Simulation summary

- S$_{22}$W$_7$ (P1): r2SCAN+rVV10 volume 22 Å³/atom
- AsSe$_2$TlZr$_2$ (0001) (P$\bar{3}$m1): r2SCAN+rVV10 work function 2.8 eV
- Be$_{12}$Mo (112) (I4/mmm): DFT (r2SCAN) surface energy 2.6 J/m2
- Cd$_2$Mg$_2$SeTe$_3$ (101) (C2): r2SCAN+rVV10 surface energy 0.4 J/m2
- KTb2I7 (C2/m): hybrid DFT (HSE06) (remark: 4f levels left out) calculated least direct gap 2.92 eV
- rocksalt AgF (100): DFT (r2SCAN) (remark: on (100), next to Ag and F) barrier to splitting gaseous H2 in r2SCAN 0.3 eV, barrier to splitting adsorbed H2 in r2SCAN 0.38 eV, transition-state energy for splitting H2 in r2SCAN 0.30 eV, energy of H2's fragments side by side in r2SCAN -0.52 eV
- Ga$_2$TiZn (P4/mmm), pH: 7: a Pourbaix diagram (r2SCAN, with tabulated energies of ions and oxides) driving force to decompose in water at pH 7 and 0 V 1.72 eV per atom, share of its atoms other than O and H that dissolve or leave as gas at pH 7 and 0 V 0.00 %, volume of the solids with oxygen that it turns into at pH 7 and 0 V, over its own 1.7
- Cu17Te3S10 (C2): DFT (r2SCAN) density 5.65 g/cm³, energy above competing phases 27 meV/atom, cohesive energy 3.63 eV/atom, states at Fermi level 0.64 per eV per atom
- spinel CdGa$_2$O$_4$: hybrid DFT (HSE06) calculated band gap 3.4 eV; vs measured: band gap = 3.5 eV (powder, diffuse reflectance)
- Co$_2$SiTa$_3$ (Fd$\bar{3}$m): DFT (r2SCAN) shear modulus 71 GPa, Young's modulus 193 GPa
- CHg$_{26}$S$_{26}$Si (F$\bar{4}$3m), no spin: HSEsol volume 25 Å³/atom
- AlGeO2(AsO4) (P1): DFT (r2SCAN) shear modulus 28 GPa, Young's modulus 66 GPa
- Be2Ge2As3P (C2): hybrid DFT (HSE06) calculated band gap 1.3 eV
- CaHfO$_8$Ta$_2$ (C2/c): hybrid DFT (HSE06) static permittivity 20
- B$_3$O$_6$Ti (C2/m): DFT (r2SCAN) net moment 0.0 μB/atom
- BC$_9$N$_2$ (Cm): r2SCAN+U+rVV10 largest atomic moment 0.08 μB, magnetisation 0.01 T, size of the spin polarisation at Fermi level 12 %